Calculated properties

Formula & Symmetry & Case & Functional & Result & experiment \\
\hline
Ac2Ge2O7 & P212121 & temperature: 300 & r²SCAN & lattice thermal conductivity along c at 300 K by the Boltzmann equation in r2SCAN 1.26 W/(m K) & - \\
manganese(II) aluminate & Pnma & - & r2SCAN+U & volume 10.5 Å³/atom & - \\
IrSi₃As₃ & Cm & - & r2SCAN, Reuss's bound at 300 K & Reuss bulk modulus at 300 K by r2SCAN 117.6 GPa & - \\
In₃Ag₄TlS₈(001) surface & P4̄m2 & - & r2SCAN+rVV10 & ionization energy 5.63 eV & - \\
InNi₂YO₇ & P4₁22 & - & r2SCAN+U & volume 10.4 Å³/atom & - \\
Ga₂InScS₆ & P3₁ & - & r²SCAN & shear modulus 17 GPa; Young's modulus 42 GPa & - \\
ScCdCuTl₂Te₄ & C2/m & - & derived from AMSET without the carriers' screening of phonons (r2SCAN's bands fitted to HSE06's, with spin-orbit coupling), and from the phonons' Boltzmann equation (r2SCAN) & peak figure of merit with holes at 600 K for the lattice scaled from 300 K 1.07 & - \\
γ-lithium metaborate & - & - & HSE & calculated least direct gap 9.29 eV & LiBO2 (P21/c): optical gap 7.56 eV (vacuum-UV transmission cutoff) \\